Simulation summary

r²SCAN run on Bi11 Gd1 O30 S6 [P1] (remark: the magnetic order is undecided) finished: magnetic moment = 0.15 Bohr magnetons per atom
r²SCAN run on Hf1 Mn1 Ni4 [F-43m] finished: formation enthalpy = -0.41 eV/atom
r²SCAN run on Mg5 O4 Te1 [P-42_1m], (001)-oriented surface finished: surface energy = 0.04 J/m2
r²SCAN run on beta-iron monoboride, (210)-oriented surface (remark: on (210), next to B and Fe) finished: r2SCAN final-state (FS) energy of NH3 split into neighbouring adsorbates = -1.33 eV
a hybrid's calculation of manganese's light (HSE06 ΔSCF on r2SCAN+U's structure, scaled to measurement) run on Ca2 F16 Li3 Na1 Zr2 [P-4] finished: Mn²⁺ emission energy = 2.46 eV
r²SCAN run on Be2Ga2V6O20·H2O [P1] finished: cell volume per atom = 17.2 Å³ per atom
a Pourbaix diagram (r2SCAN, with tabulated energies of ions and oxides) run on B2 Hf2 O7 [Pnma], pH: 7 finished: aqueous decomposition free energy ΔG_pbx at 1.23 V and pH 7 = 0.09 eV/atom, fraction of non-O, non-H atoms dissolved or released as gas at pH 7 and 1.23 V = 50 %, volume of O-bearing solid corrosion products normalized to the volume of material consumed (pH 7, 1.23 V) = 0.7
the Bethe-Salpeter equation (on r2SCAN's bands) run on As4 K12 O17 [P1], gap: HSE06 finished: S1 exciton binding energy (BSE) = 2.943 eV, E(first non-dark singlet) − E(S1) = 512 meV, singlet–triplet exchange splitting of the lowest exciton = 1155.9 meV
PBEsol run on Ti4V20W11Ag5 [P4/mmm] finished: G-modulus = 41 GPa, Young's modulus of elasticity = 115 GPa
r²SCAN run on Cs1 N5 Sc2 Zr2 [P6_3/mmc] finished: magnetic moment = 0.00 Bohr magnetons per atom
rev-vdW-DF2 run on S4 Ta1 Ti1 [Cc] finished: formation enthalpy = -1.22 eV/atom
r²SCAN run on Al2 Mg1 N4 Pb3 Sn1 Zr8 [Pm] finished: formation enthalpy = -0.98 eV/atom
r²SCAN run on Sc3CoPt2 [Cmmm], neutral Co vacancy, Co-rich finished: formation enthalpy = 0.94 eV
r²SCAN run on N3 Sc1 Si1 Sr1 Ti3 [Cmcm], (010)-oriented surface finished: work function = 2.54 eV
r2SCAN+rVV10 run on Cs1 N4 Ta1 W1 [P-3], (0001)-oriented surface finished: surface energy = 0.30 J/m2
r²SCAN run on Be1 Pt1 [P4/mmm], (102)-oriented surface finished: work function = 4.90 eV